Simulation summary

TiSi3O8 in Cmmm, -2.4% biaxial strain in the (100) plane, other dimensions held; DFT-PBEsol; conduction-band effective mass: 1.69 mₑ
Mn₃PO₇ in R3m; DFT-r2SCAN; net spin moment: 1.09 Bohr magnetons per atom
MnFeP2O6, sheet; DFT-r2SCAN; density of states within about 0.2 eV of the Fermi energy: 0.482 states/eV per atom; degree of spin polarisation around EF: -100 %; maximum site-projected spin moment: 4.498 Bohr magnetons
Ta2N in I41/amd; DFT-PBEsol; density: 16.06 g/cm^3; ⟨dNN⟩: 2.142 Å; lattice parameter a: 4.373 Å; unit-cell edge length c: 8.129 Å; average Ta-site bond length (3 nearest neighbors): 2.173 Å; vs experiment: Ta2N (phase not stated): density 15.42 g/cm³ (300 K)
HfZrSe₂Te₂, sheet, biaxial strain ε∥ = +3%; DFT-PBEsol (remark: doubtful); density of states within about 0.2 eV of the Fermi energy: 0.136 states/eV per atom
MgZnO₂ in Pmn2₁; DFT-r2SCAN (remark: doubtful: it includes the strain energy of another functional's geometry); energy relative to the Pm ordering: -1.479 meV atom⁻¹
Zr6Fe7In16 in I4/mmm; DFT-PBE; lattice parameter a: 9.380 Å; unit-cell edge length c: 13.12 Å
CsRbMg₂I₆ in P6̄m2; HSE06@PBE; calculated band gap: 4.01 eV
MnCoAs in P4/nmm; DFT-r2SCAN; net spin moment: 1.07 Bohr magnetons per atom
CuMn₄FeS₈ in F4̄3m; DFT-PBEsol; density: 4.646 g/cm^3; ⟨dNN⟩: 2.203 Å; lattice parameter a: 9.478 Å; average Mn-site bond length (6 nearest neighbors): 2.309 Å
calcite CaCO₃ in R3̄c; MACE-MPA-0 (machine-learned potential); cell volume per atom: 12.6 Å³ per atom; vs experiment: volume 12.27 Å³/atom (diffraction)
HfTiGe₂ in Pmma; WC; density of states within about 0.2 eV of the Fermi energy: 0.478 states/eV per atom